Computed values

zircon-type yttrium arsenate (I4_1/amd) / PBE0 / a-axis length 7.067 Å / lattice parameter c 6.286 Å [experiment: a = 7.044, c = 6.248 Å (zircon)]
perovskite gadolinium manganite / PBEsol / a-axis length 5.619 Å / b lattice parameter 7.533 Å / lattice parameter c 5.271 Å [experiment: a = 5.866, b = 7.431, c = 5.318 Å (diffraction, on the paper's own axes)]
nickel niobate (NiNb2O6) (Pbcn) / HSE06+D3 (remark: D3 may have made this false) / a-axis length 13.970 Å / b lattice parameter 5.642 Å / lattice parameter c 4.979 Å [experiment: a = 14.022, b = 5.675, c = 5.015 Å (diffraction, on the paper's own axes)]
SnSr2S3F2 (Pnma) / r2SCAN0 / a-axis length 5.949 Å / b lattice parameter 18.816 Å / lattice parameter c 5.963 Å [experiment: a = 5.936, b = 18.842, c = 5.949 Å (diffraction, on the paper's own axes)]
Ni3Ti-type Pd3Hf / revTPSS / a-axis length 5.587 Å / lattice parameter c 9.159 Å [experiment: a = 5.595, c = 9.192 Å (DO24)]
CaAl2Si2O7(OH)2·H2O (Cmcm) / LAK / a-axis length 5.843 Å / b lattice parameter 8.841 Å / lattice parameter c 13.174 Å [experiment: a = 5.852, b = 8.797, c = 13.126 Å (296 K, diffraction, on the paper's own axes)]
NiLuC2 (Amm2) / r2SCAN / a-axis length 3.462 Å / b lattice parameter 4.456 Å / lattice parameter c 5.921 Å [experiment: a = 3.45, b = 4.479, c = 5.986 Å (295 K, powder X-ray diffraction, on the paper's own axes)]
monoclinic zinc diarsenide / rev-vdW-DF2 / a-axis length 9.315 Å / b lattice parameter 7.731 Å / lattice parameter c 8.078 Å / interaxial angle β 102.53 deg [experiment: a = 9.287, b = 7.691, c = 8.01 Å (X-ray diffraction, on the paper's own axes)]
FeSi-type GaPd / PBE0 / a-axis length 4.910 Å [experiment: a = 4.896 Å (cubic P2_13, single crystal, single-crystal X-ray diffraction)]
SnTl2S3 (C2/m) / HSE06 / a-axis length 24.130 Å / b lattice parameter 3.867 Å / lattice parameter c 7.513 Å / interaxial angle β 90.28 deg
L12 Ni3Fe (Pm-3m) / PBE / a-axis length 3.544 Å [experiment: a = 3.545 Å (diffraction)]
monazite-type samarium orthophosphate / r2SCAN / a-axis length 6.350 Å / b lattice parameter 6.899 Å / lattice parameter c 8.049 Å / interaxial angle β 126.07 deg [experiment: b = 6.89 Å (powder X-ray diffraction, on the paper's own axes)]